Calculated properties

crystal, symmetry, method, remark, result, expt.
CuCoY2Ge4, Amm2, DFT-r2SCAN, -, reflectance at a wavelength of 450 nm 50 %; reflectance at a wavelength of 550 nm 48 %; reflectance at a wavelength of 633 nm 52 %; reflectance at a wavelength of 650 nm 52 %, -
(O2)Mn2F9, C2/c, r2SCAN+U+rVV10, -, electron density-of-states effective mass 22 mₑ; effective density of states at the conduction band edge at room temperature 2.6e+21 cm^-3; energy separation to the next conduction band of the same spin 0.00 eV; effective hole mass for density of states calculations 16 mₑ; hole effective density of states (Nv) at room temperature 1.6e+21 cm^-3; VB1–VB2 splitting in the spin channel of the VBM 0.00 eV, -
Pd2TiIn, P4/mmm, DFT-r2SCAN, -, G 42.4 GPa; modulus of elasticity 116 GPa; Poisson's ratio ν 0.36; ρ 9.34 g/cm³; bulk modulus under hydrostatic loading 141 GPa; A^U 1.2, -
In5Ir2La4, P2/m, DFT-r2SCAN, -, Fermi-level DOS including spin-orbit effects 0.60 per eV per atom, -
ZnRu5Si4, P4/mmm, DFT-r2SCAN, -, interband ε2 at 3 eV 14; interband ε2 at 5 eV 7.3, -
Ga4Pd3Ba2Ge, P-4m2, DFT-r2SCAN, -, CIE L* 84; a* value -2; CIELAB b* 12; C* 12, -
Ga3V2Nb, Cmmm, DFT-r2SCAN, -, V–V nearest-neighbor distance 2.60 Å; distance between the nearest vanadium and gallium atoms 2.68 Å; Ga–Ga nearest-neighbor distance 2.70 Å; distance between the nearest niobium and gallium atoms 2.79 Å, -
Rb4AuO, Cmcm, r2SCAN+rVV10, -, CIE L* 24; a* value 8; CIELAB b* -3; C* 8, -
IrY3I3, P21/m, r2SCAN+rVV10, "metallic, and in good metals electrons carry most of the heat", Pugh ratio (K/G) 1.54; longitudinal sound velocity 2.91 km s⁻¹; shear-wave speed cs 1.71 km s⁻¹; average sound speed v_avg 1.90 km s⁻¹; T_Debye 178 K; minimal lattice thermal conductivity (k_min) 0.35 W/m-K, -
ZnScY, I4mm, DFT-r2SCAN, -, "optical dielectric constant (real part, 633 nm) -0.01; imaginary part of the relative permittivity at 633 nm 16", -
VCoKCl6, C2, DFT-HSE06, -, theoretical bandgap 2.95 eV, -
Th6Mn23-type Fe23Zr6, Fm-3m, DFT-r2SCAN, -, atomic volume 14.0 Å^3/atom, volume = 13.77 Å³/atom (diffraction)